DFT results

GGA-PBE predicts that the (100) rutile MoO$_2$ surface (4.6 Å thick layer) has a DOS near E$_F$ (about ±0.2 eV) of 0.722 states/eV per atom, a spin polarisation of the electronic states near the Fermi level of -20.62 % and a largest atomic spin magnetic moment of 0.958 μ_B.
LDA predicts that Ni$_3$Ge$_2$ (No. 187) (remark: doubtful: it includes the strain energy of another functional's geometry) has a ΔE$_f$ of -0.34 eV atom⁻¹.
rev-vdW-DF2 predicts that a sheet of VSe2 (P-3m1) (4 layers) (remark: not the ground state) has a net magnetic moment μ of 0.02 μB/atom.
r²SCAN gives Nb$_6$BC$_3$ (No. 5) a DOS near E$_F$ (about ±0.4 eV) of 0.384 states/eV per atom.
r²SCAN predicts that the (11$\bar{2}$0) ZrTiN$_2$ surface (No. 187) (7.6 Å thick layer) has a DOS near E$_F$ (about ±0.2 eV) of 0.447 states/eV per atom.
SevenNet-l3i5 (machine-learned potential) predicts that TiO2 (P6222) has a V/N of 20.2 Å³ per atom. In experiments on TiO2 (P42/mnm), the volume is 10.38 Å³/atom (diffraction).
PBE0 predicts that a neutral Sb-on-Se antisite (next to 3 Bi and 3 Sb) in BiSb3Se3Te3 (Cm) (30-atom cell) (remark: doubtful) has a net spin magnetic moment per cell of 0.000 μ_B and a largest atomic spin magnetic moment of 0.000 μ_B.
PET-OMAD-S+D3(BJ) (machine-learned potential) predicts that the (110) surface of CuP2 (P21/c) (3.5 Å film) has an E$_{surf}$ of 1.24 J m⁻².
PBE+D2 gives the (0001) 4H-Ag surface (No. 194) (4.7 Å thick layer) (remark: doubtful) a DOS near E$_F$ (about ±0.2 eV) of 0.297 states/eV per atom.
GGA-PBE gives a neutral S vacancy in Li8SeS3 (Pm-3m) (48-atom cell, from the pure elements) a defect formation energy of 4.71 eV.
GGA-PBEsol predicts that Cd$_2$SSe (No. 156) has a cell parameter a of 4.215 Å, a unit-cell parameter c of 6.883 Å, a crystallographic density D$_x$ of 5.265 g cm⁻³, a ⟨d$_{NN}$⟩ of 2.554 Å and a shortest interatomic distance of 2.527 Å.
GGA-PBE predicts that the (11$\bar{2}$0) YGa$_2$ surface (No. 191) (8.5 Å thick layer) has an E$_{surf}$ of 1.21 J m⁻².
LDA gives the (010) CuGaSSe surface (No. 9) (3.9 Å thick layer) an ionization potential of 5.80 eV.
r²SCAN predicts that Si$_{\mathrm{Bi}}$ (4-fold site) in CaBi$_2$O$_4$ (No. 74) (sublattice concentration 1/8) (remark: doubtful) has a net spin magnetic moment per cell of 0.086 μ_B and a largest atomic spin magnetic moment of 0.010 μ_B.
GGA-PBE gives the (001) rock salt PbS surface (15.0 Å thick layer) an ionization potential of 4.40 eV. In experiments on PbS (Fm-3m), the ionisation energy is 5 eV (photoemission threshold).
GGA-PBEsol gives CaPbHfTiO$_6$ (No. 6) an average distance between Ti and its 5 nearest neighbours of 1.932 Å and an average distance between Hf and its 5 nearest neighbours of 2.034 Å.